Simulation summary

PBE run on Pb2NbRuO6 (space group P4/mmm), -1.5% biaxial strain in the (001) plane finished: lattice strain Δd/d0 of the (001) planes = 0.974 %
PBEsol run on Be2ZnCdO4 (space group Pm), -0.5% uniaxial strain along [100] finished: elastic strain energy = 0.188 meV/atom, uniaxial stress (tension positive) = -0.872 GPa
BLYP run on thallium bismuth sulfide (space group R-3m), at 1 GPa finished: average volume per atom = 29.3 Å³/atom; vs lab value: TlBiS2 (R-3m) at ambient pressure: volume = 26.59 Å³/atom (295 K, diffraction)
WC run on SnSi7 (space group R3), at 6 GPa finished: average volume per atom = 18.0 Å³/atom
HSE06@PBE run on CsKSnCl6 (space group F-43m), -2.4% uniaxial strain along [001], other dimensions held finished: theoretical smallest direct gap = 3.790 eV
LDA (VWN) run on ordered MoS1.5Se0.5 (space group P21/m) (remark: doubtful: it includes the strain energy of another functional's geometry) finished: energy relative to the ordered Pmm2 structure = -0.716 meV/atom
PBE run on Ag2ScAlO4 (space group P-6m2) finished: me* = 0.50 m_0
LDA run on beta-germanium nitride, started as P63/m finished: relative energy E_rel (reference: P31c structure) = 0.81 meV/atom
PBEsol run on In3GaSe3S, sheet (remark: doubtful) finished: ionization energy = 5.93 eV
PW91 run on ZrTiN2 (space group P-3m1) finished: DOS near EF (about ±0.2 eV) = 0.417 states/eV per atom, mean Fermi velocity ⟨vF⟩ = 3.682 10⁵ m/s
PBEsol run on Y2TaNbO8 (space group C2), +0.75% uniaxial strain along [001] finished: lowest q = 0 optical phonon frequency ν_opt (minus sign if imaginary) = 122.4 cm^-1
PBEsol run on TaRhCo2 (space group P4/mmm) finished: C13 = 198.4 GPa, C33 = 413.1 GPa, C44 = 198.4 GPa, VRH Poisson's ratio = 0.266, polycrystalline longitudinal elastic wave velocity vl = 6.028 km s⁻¹, polycrystalline transverse sound velocity = 3.404 km s⁻¹
LDA run on boron phosphide (space group P-6m2) finished: theoretical smallest direct gap = 0.686 eV; vs lab value: BP (F-43m): smallest direct gap = 4.25 eV (film, photo- and electroreflectance)
PBE run on KAlF4 (space group I-4m2) finished: harmonic mean of the directional hole effective masses = 4.200 m_0, isotropic shear modulus μ (Hill approximation) = 4.55 GPa, Hill-averaged Young's modulus = 12.57 GPa, C11 = 30.95 GPa, C12 = 22.26 GPa
PBEsol run on AuZn2 (space group I4/mmm), +2.25% uniaxial strain along [110] (remark: doubtful) finished: elastic strain energy = 2.493 meV/atom
r2SCAN+D3(BJ) run on ordered Mg0.5Zn0.5O (space group R3m) (remark: doubtful: it includes the strain energy of another functional's geometry) finished: E_f = -2.25 eV per atom